| compound | symmetry | system | lab value | functional | remark | result |
|---|---|---|---|---|---|---|
| PdTa2 | Fmmm, No. 69 | (100) surface, 12.7 Å film | - | r2SCAN+SOC | - | vacuum work function 3.96 eV |
| Bi2In8Au | - | (100) surface slab, about 8 Å thick (on the ordered crystal's own axes) | - | LDA | doubtful | density of states within about 0.2 eV of the Fermi energy 0.599 states/eV per atom |
| LaAgSeSO8 | P3m1 | - | - | PBEsol | doubtful: two programs disagree under PBEsol | m_h* (harmonic average over directions) 4.137 m_e |
| VCsF3 | Pm-3m, No. 221 | F(i)^0 defect, 30-atom cell | - | r2SCAN+rVV10 | doubtful | total spin moment m_s of the cell 0.001 μ_B; maximum local spin moment 2.442 μ_B |
| CuPd2Ta | I4/mmm, No. 139 | (100) surface, 5.8 Å film | - | HSE06 | doubtful: it includes the strain energy of another functional's geometry | surface formation energy 2.27 J/m^2 |
| GeO2 | I-42d, No. 122 | He(i)^0 defect, 24-atom cell | undoped GeO2 (rutile, P42/mnm): band gap = 4.68 eV (10 K, optical absorption) | HSE06@PBE | - | calculated largest spacing between adjacent energy levels near the Fermi level 5.819 eV; calculated ε(lowest unoccupied) − ε(highest occupied) 5.819 eV |
| MoNb2ZrN4 | P3m1, No. 156 | (11-20) surface, 7.5 Å film | - | HSE06 | - | vacuum work function 3.87 eV |
| rocksalt TaC | - | Ag(Ta) defect, 1 in 27 | - | PBEsol | - | density of states within about 0.4 eV of the Fermi energy 0.290 states/eV per atom |
| Ni9PtMn2 | P-3m1, No. 164 | (0001) surface, 18.4 Å film | - | r2SCAN | doubtful | spin polarization P close to the Fermi level -59.10 % |
| CsLiSeO4 | F-43m | - | - | HSE06 | - | calculated direct gap E_g,dir 6.181 eV |
| chalcopyrite InCuS2 | - | Hf(In) defect, 1 in 8 | - | r2SCAN | - | unit-cell parameter a 5.521 angstrom; lattice parameter c 11.20 angstrom; mean distance between the dopant and its 4 nearest neighbours 2.426 angstrom; relative change in volume per atom 0.566 % |
| Sc2TeSeCl2 | C2/c, No. 15 | - | - | PET-MAD-S 1.6+D3(BJ) (machine-learned potential) | - | isotropic shear modulus μ (Hill approximation) 13.69 GPa; Hill-averaged Young's modulus 35.22 GPa; highest phonon frequency at q = 0 for the cell used in the calculation 312.8 cm-1; ΔE_mix vs. Pmmn ScSeCl and Pmmn ScTeCl 7.066 meV atom⁻¹; Poisson's ratio (Hill) 0.287 |
| post-perovskite SnCaO3 | - | - | SnCaO3 (Pnma): bulk modulus = 167.2 GPa (powder, ultrasonic interferometry) | rigid-ion Morse (force field) | - | bulk modulus K 151 GPa |
| Rh2SrAs2 | P2_1/c, No. 14 | - | - | OFR2 | - | density of states within about 0.4 eV of the Fermi energy 0.428 states/eV per atom |
| Y2Co2Sn | P2/m | - | - | HSE06 | - | calculated band gap 0.00 eV |
| PdFeLa2O6 | R-3, No. 148 | (11-20) surface, 11.3 Å film | - | HSE06 | not the ground state | ionization potential 5.24 eV |